DFT results

V2CAs [P63/mmc], (10-12) surface | r2SCAN meta-GGA | work function φ 3.74 eV
Mg2ZnS3 [Cmc21] | G0W0@r²SCAN | computed G0W0 band gap used for the scissor correction of the spectrum 4.97 eV | one-shot GW band gap 4.97 eV
KMn₃O₆ [C2/c, #15] | r²SCAN+U (remark: the magnetic order is undecided) | net spin moment 1.00 μ_B/atom
sulvanite copper niobium sulfide | r2SCAN meta-GGA | ρ 4.15 g cm⁻³ | energy above the lowest-energy combination of other phases -60 meV atom⁻¹ | crystal binding energy relative to isolated atoms 4.45 eV atom⁻¹
(210)-oriented Ir₂ZrSi surface [Pnma, #62] | r2SCAN meta-GGA | surface energy γ 2.19 J m⁻²
V₄O₇F₅ [P1, #1] | r²SCAN+U | B0 27 GPa
BeZnPb₂As₄ [I4̄, #82], temperature: 300 | HSE06 hybrid DFT (remark: k-mesh untested) | lattice thermal conductivity along the most conductive direction at 300 K from the Boltzmann transport equation with HSE06 10.94 W/m-K | mean phonon thermal conductivity κph at 300 K for isotopically pure material (Boltzmann transport, HSE06) 10.41 W/m-K | 300 K lattice thermal conductivity (LTC) along a from the Peierls–Boltzmann equation using HSE06 10.94 W/m-K | κ_lat along the b axis at 300 K from the phonon Boltzmann equation in HSE06 10.94 W/m-K | lattice thermal conductivity along the c axis at 300 K (BTE, HSE06) 9.03 W/m-K
MnNi₇ [Fm3̄m, #225] | r2SCAN meta-GGA | average volume per atom 10.8 A^3/atom
AgGaSnSe₄ [I4̄, #82] | derived from AMSET without the carriers' screening of phonons (r²SCAN's bands fitted to HSE06's, with spin-orbit coupling), and from the phonons' Boltzmann equation (r²SCAN) | maximum p-type thermoelectric figure of merit at 600 K (κL scaled from 300 K) 0.417
(0001)-oriented Sc₂SiI₂ surface [R3̄m, #166] | r²SCAN+D4 | work function φ 4.55 eV
Cs₂Cd₂S₃ [C2/m, #12] | HSE06 hybrid DFT | net spin moment 0.00 μ_B/atom
Sr₂In₂O₅ [Pbcm, #57] | HSE06 hybrid DFT | average volume per atom 15.5 A^3/atom [lab value: Sr2In2O5 (Ima2): volume 15.46 Å³/atom (diffraction)]
In₃VO₆ [Ia3̄, #206], temperature: 300, grain: 20 | Boltzmann equation in r²SCAN+U (remark: without scattering by spins) | orientation-averaged phonon thermal conductivity at T = 300 K from r²SCAN+U Boltzmann transport calculations 2.07 W/m-K | r2SCAN+U BTE phonon thermal conductivity κph in the direction of poorest heat conduction at 300 K 2.07 W/m-K | κ_lat anisotropy ratio (max/min) at 300 K from BTE calculations using r2SCAN with a Hubbard U correction 1.00 | average κ_lat (r2SCAN+U, 300 K, grain size 20 nm) 1.68 W/m-K
(0001)-oriented Sc₂SBr₂ surface [R3̄m, #166] | r²SCAN+D4 | surface energy γ 0.10 J m⁻²
HfMoAl₆ [P4/mmm, #123] | r2SCAN meta-GGA | computed energy gap 0.00 eV
Ag2ZnSnS4 [I-42m] | HSE06 hybrid DFT | average volume per atom 23.2 A^3/atom
AgZnInSe₃ [Cc, #9] | r²SCAN+rVV10 | net spin moment 0.00 μ_B/atom
Ba₅Nb₄O₁₅ [P3̄m1, #164] | r²SCAN+rVV10 | net spin moment 0.00 μ_B/atom
BaCaGa₄O₈ [Imm2, #44], temperature: 300, carriers: electrons, doping: 19 | r2SCAN meta-GGA | electron mobility μe at 300 K along the second-highest-mobility axis (AMSET) 37 cm²/(V s) | polar optical phonon (POP) fraction of intrinsic electron scattering at 300 K 96 % | inverse electron lifetime due to polar phonons in the impurity-free crystal at 300 K 124.7 per ps | μn from AMSET at 300 K and 10¹⁹ electrons/cm³ 63 cm²/(V s) | AMSET n-type conductivity at 300 K for n = 10¹⁹ cm⁻³ 100 S/cm | n-type PF_max at 300 K (AMSET, best axis) 3.3 μW/(cm K²)
divanadium carbide [P3̄m1, #164] | r2SCAN meta-GGA | average volume per atom 10.8 A^3/atom [lab value: V2C (Pbcn): volume 10.99 Å³/atom (diffraction)]
Ca₃Ti₂O₇ [Cmc2₁, #36] | strained cells' levels (r²SCAN, without spin-orbit coupling) | hole deformation potential 2.4 eV
PbSbO₂Cl [Cmcm, #63] | r²SCAN+rVV10 | ρ 7.10 g cm⁻³ | energy above the lowest-energy combination of other phases -66 meV atom⁻¹ | crystal binding energy relative to isolated atoms 4.09 eV atom⁻¹ [lab value: density 7.2 g/cm³ (nadorite)]
Cs₅Bi₂ [Ibam, #72] | r2SCAN meta-GGA | ρ 4.54 g cm⁻³ | energy above the lowest-energy combination of other phases 39 meV atom⁻¹ | crystal binding energy relative to isolated atoms 1.61 eV atom⁻¹ | density of states at the Fermi level 1.12 per eV per atom
Pb₂OSe [P2₁/m, #11] | r2SCAN meta-GGA | net spin moment 0.00 μ_B/atom